Calculated properties

MAX-phase AlHf$_{2}$C by PBEsol => mean density of states in a window of roughly ±0.2 eV centred on E$_{F}$ 0.301 states/eV per atom
LaYGa2 (I4/mmm) by r2SCAN => mean density of states in a window of roughly ±0.4 eV centred on E$_{F}$ 0.475 states/eV per atom
Al$_{2}$Zn$_{2}$Ca (Cmme, No. 67), Tl dopant on an Al site (Tl$_{\mathrm{Al}}$) (5-fold site), site fraction 1/12 by r²SCAN+SOC => ΔE$_{sub}$ 0.20 eV
ZrHf$_{2}$N (C2/m, No. 12) by PBEsol => mean density of states in a window of roughly ±0.4 eV centred on E$_{F}$ 0.691 states/eV per atom
InGeO$_{3}$ (P$\bar{3}$1m, No. 162) by r2SCAN => E$_{f}$ -1.70 eV per atom
Sc$_{5}$YP$_{6}$(010) surface (C2/m, No. 12), film thickness 11.3 Å by N12 => mean density of states in a window of roughly ±0.2 eV centred on E$_{F}$ 0.233 states/eV per atom
CoS2 (Pa-3) by PBEsol => mean density of states in a window of roughly ±0.4 eV centred on E$_{F}$ 0.620 states/eV per atom, spin polarization around the Fermi energy 14.05 %, highest spin moment of any atom 0.707 Bohr magnetons; vs measured: ordered moment 0.85 μB (for Co, neutron diffraction)
Co$_{3}$Ru(11$\bar{2}$0) surface (P$\bar{6}$m2, No. 187), film thickness 5.1 Å by optPBE-vdW => net magnetization 1.26 μB per atom
tetragonal EuFe2P2 (europium iron phosphide) (I4/mmm, tetragonal), (101) slab, 3.5 Å film by PBEsol => work function 4.63 eV
A15 Cr$_{3}$Ge by r2SCAN => E$_{f}$ 0.08 eV per atom
La2Ru2GeSi (P4mm), neutral Ru vacancy, 24-atom cell, from the pure elements by PET-OMAD-S (machine-learned potential) => defect formation enthalpy ΔH$_{f}$ 1.68 eV
Al$_{2}$CuIr$_{2}$CrZr$_{2}$ (P$\bar{4}$m2, No. 115), neutral Ir-site vacancy (V$_{\mathrm{Ir}}$) (site 2 of 2), cell size N$_{atoms}$ = 32 by r²SCAN+rVV10 => mean density of states in a window of roughly ±0.4 eV centred on E$_{F}$ 0.378 states/eV per atom, spin polarization around the Fermi energy 19.44 %, net spin magnetization integrated over the cell 11.32 Bohr magnetons, highest spin moment of any atom 3.413 Bohr magnetons
ScMo2Al4 (I4/mmm) by r2SCAN => cell length a 6.606 Å, c-axis length 5.293 Å, D$_{calc}$ 4.958 g/cc, mean NN distance 2.644 Å, closest atom–atom distance 2.594 Å
Ni$_{3}$Co$_{8}$Fe(10$\bar{1}$0) surface (P$\bar{3}$1m, No. 162), film thickness 11.1 Å by r²SCAN+rVV10 (remark: doubtful: it includes the strain energy of another functional's geometry) => specific surface energy 2.94 J/m²
Ti$_{6}$CBi$_{2}$(101) surface (I4/mmm, No. 139), film thickness 4.8 Å by WC => work function 3.66 eV
In$_{2}$Ag$_{4}$Au$_{3}$ (C2/m, No. 12) by PET-OMat-S (machine-learned potential) => bulk modulus K 89 GPa
Cu$_{10}$MgSr (Pmmm, No. 47), neutral Cu-site vacancy (V$_{\mathrm{Cu}}$) (site 3 of 5), 24-atom supercell, referenced to the pure elements by MS-PBEl (remark: doubtful: it includes the strain energy of another functional's geometry) => defect formation enthalpy ΔH$_{f}$ 0.93 eV
Ta4WC2N3 (P3m1), V substituting for Ta (site 2 of 4), 1 in 16 by r2SCAN => cell length a 2.945 Å, c-axis length 14.32 Å, doped-site bond distance d$_{avg}$, averaged over the 6 nearest neighbours 2.205 Å, ΔV$_{atom}$/V$_{atom}$ -0.868 %
lithium niobate-type magnesium titanate, Fe dopant on a Mg site (Fe$_{\mathrm{Mg}}$), site fraction 1/8 by DD-r²SCANH => theoretical energy of the lowest unoccupied state relative to the highest occupied state 2.657 eV, net spin magnetization integrated over the cell 4 Bohr magnetons, highest spin moment of any atom 3.631 Bohr magnetons
Zr4NbPd3 (P4/mmm), (110) surface, 12.0 Å film by LDA => work function 3.61 eV
Bi$_{2}$Ti$_{6}$N(0001) surface (P$\bar{3}$m1, No. 164), film thickness 14.4 Å by r2SCAN => specific surface energy 1.52 J/m²
CrNaK$_{2}$H$_{6}$(110) surface (Fm$\bar{3}$m, No. 225), film thickness 11.4 Å by PBEsol => specific surface energy 0.47 J/m²
In$_{3}$Sc$_{2}$(100) surface (P4/m, No. 83), film thickness 10.6 Å by HISS => mean density of states in a window of roughly ±0.2 eV centred on E$_{F}$ 0.518 states/eV per atom
Ti2CuAl3 (P3m1), neutral Ti vacancy (next to 6 Al and 6 Ti), 24-atom cell, from the pure elements by OFR2 (remark: doubtful: it includes the strain energy of another functional's geometry) => defect formation enthalpy ΔH$_{f}$ 2.29 eV